Calculated properties

Task: estimate the DFT (r2SCAN) result for orthorhombic ordered In0.75Ga0.25P0.25Sb0.5As0.25 in Pmm2 (-3% uniaxial deformation along [001]).
Answer: lowest optical phonon at the zone centre (negative if imaginary) 45.28 cm⁻¹

Task: estimate the DFT (PBEsol) result for orthorhombic Ag2F4Mn in Fmmm.
Answer: formation energy -1.42 eV/atom

Task: estimate the DFT (PBEsol) result for trigonal ordered Na0.75Li0.25S in P-3m1.
Answer: volume 20.2 Å³/atom

Task: estimate the DFT (PBE) result for monoclinic ordered Zr0.25Ti0.75Si in Pm (-2% uniaxial deformation along [010]).
Answer: volume 15.6 Å³/atom

Q: What does DFT (LDA) give for hexagonal AlO2Se2V in P-6m2 (P = 4 GPa)?
A: The calculated band gap is 0.00 eV.

Task: estimate the MEAM (force field) result for Mn3Fe9Co4 in Pmmm (+1.5% uniaxial strain along [001]).
Answer: energy relative to the unstrained cell 0.826 meV/atom and uniaxial stress, positive in tension 1.470 GPa

Q: What does DFT (PBE) give for rhombohedral ordered InGa0.5Al0.5Se3 in R3 (uniaxial ε_[0001] = +3%, ε_⊥ = 0)?
A: The energy relative to the unstrained cell is 6.231 meV/atom and the uniaxial stress, positive in tension is 2.759 GPa.

Q: What does DFT (PBEsol) give for monoclinic AlGa2N3 in Cm (biaxially strained by -1.5% in the (001) plane)?
A: The hole mass (harmonic mean over directions) is 0.554 m_e, the energy relative to the unstrained cell is 5.905 meV/atom and the mean in-plane stress, positive in tension is -5.670 GPa.

Q: What does revTPSS give for rhombohedral CSiTaZr in R3m (remark: doubtful: it includes the strain energy of another functional's geometry)?
A: The formation energy is -0.65 eV/atom.

Q: What does PBE+D3 give for roquesite (CuInS2)?
A: The calculated band gap is 0.00 eV.
In experiments on it, the band gap is 1.5 eV (chalcopyrite, 298 K).

Q: What does PET-OMAD-S (machine-learned potential) give for Y2In3AlN6 in Cm?
A: The volume is 12.6 Å³/atom.

Q: What does LDA (VWN) give for trigonal Au2Ge2S5 in P-3m1 (remark: doubtful)?
A: The density of states within about 0.2 eV of the Fermi level is 0.525 states/eV per atom.

Task: estimate the DFT (PBE) result for rhombohedral ordered ZnS0.5Se0.5 in R3m (uniaxial ε_[1-100] = +2.25%, ε_⊥ = 0).
Answer: calculated smallest direct gap 1.245 eV

Task: estimate the DFT (r2SCAN) result for monoclinic GeIr3PdSi3 in Pm.
Answer: volume 14.7 Å³/atom

Task: estimate the PET-OMat-S (machine-learned potential) result for tetragonal HgI4Na2 in I-4 (biaxially strained by -1% in the (001) plane).
Answer: energy relative to the unstrained cell 0.232 meV/atom and mean in-plane stress, positive in tension -0.082 GPa

Q: What does DFT (LDA) give for tetragonal O6RuSnSr2 in I4/m (remark: not the ground state)?
A: The magnetic moment is 0.20 μB/atom.

Q: What does PET-OMAD-S (machine-learned potential) give for tetragonal AgAsSr in P42/mmc?
A: The formation energy is -0.51 eV/atom.

Task: estimate the PET-OMat-S (machine-learned potential) result for Na5Cd2As3 in I4/mmm.
Answer: lowest optical phonon at the zone centre (negative if imaginary) 52.57 cm⁻¹

Task: estimate the DFT (PBEsol) result for monoclinic CrNaO2 in C2/m (P = 12 GPa).
Answer: lattice constant a 4.899 Å, lattice constant b 2.922 Å, lattice constant c 5.447 Å, density 4.803 g/cm³, mean distance to the nearest neighbour 2.039 Å and shortest distance from O to its first shell of neighbours 1.971 Å

Q: What does CHGNet 0.3.0 (machine-learned potential) give for cubic Fe3NPd in Pm-3m?
A: The volume is 11.4 Å³/atom.

Q: What does SevenNet-l3i5 (machine-learned potential) give for rocksalt OZn in Fm-3m (biaxially strained by -2% in the (110) plane)?
A: The volume is 10.0 Å³/atom.
In the lab, unstrained OZn (P63mc) shows a volume of 11.80 Å³/atom (diffraction).

Q: What does DFT (PBEsol) give for LaCuOSe in P4/nmm (on the lattice of LaCuOS)?
A: The hole mass (harmonic mean over directions) is 0.487 m_e.
In the lab, LaCuOSe (P4/nmm) shows a hole mass of 1.6 m_e (film, 1.7e+21 carriers per cm³, Mg-doped, degenerate, Drude analysis with Hall data, free-carrier absorption).

Task: estimate the DFT (LDA) result for chalcopyrite AgAlTe2 (+2.25% (001) biaxial strain, out-of-plane dimension fixed).
Answer: electron effective mass 0.08 m_e

Task: estimate the PBE+D3(BJ) result for trigonal ordered TaW0.5Mo0.5Se4 in P3m1 (biaxially strained by +3% in the (0001) plane).
Answer: strain normal to the (0001) plane -0.993 %

Task: estimate the DFT (LDA) result for cubic ordered In0.75Ga0.25P in P-43m (remark: without LO-TO splitting).
Answer: highest zone-center phonon 337 cm-1

Task: estimate the DFT (PBEsol) result for monoclinic ordered W0.5Mo0.5O2 in P2/c.
Answer: formation energy -2.08 eV/atom

Task: estimate the DFT (PBE) result for 4H-SiC in P63mc (+2% biaxial strain in the (0001) plane) (remark: without LO-TO splitting).
Answer: highest zone-center phonon 877 cm-1
As measured, unstrained SiC (3-layer polytype, F-43m) has a highest zone-centre phonon of 795 cm⁻¹ (Raman).

Task: estimate the DFT (PBEsol) result for rhombohedral ordered CdS0.5Te0.5 in R-3m (remark: doubtful: it includes the strain energy of another functional's geometry).
Answer: formation energy -0.34 eV/atom

Q: What does DFT (PBEsol) give for monoclinic HfN6Zr5 in C2/m (+3% shear, axes [010] and [001])?
A: The density of states within about 0.4 eV of the Fermi level is 0.301 states/eV per atom, the energy relative to the unstrained cell is 5.673 meV/atom and the shear stress is 5.070 GPa.

Task: estimate the DFT (LDA) result for wurtzite SeZn (+2% (0001) biaxial strain, out-of-plane dimension fixed).
Answer: calculated smallest direct gap 0.797 eV
When unstrained SeZn (wurtzite, P63mc) is measured, the band gap is 2.8 eV (0 K, direct).

Task: estimate the MACE-MPA-0 (machine-learned potential) result for hexagonal CoMg2 in P6222 (remark: without LO-TO splitting).
Answer: highest zone-center phonon 282 cm-1

Q: What does DFT (PBEsol) give for AgAu2In3 in P3m1?
A: The formation energy is 0.00 eV/atom.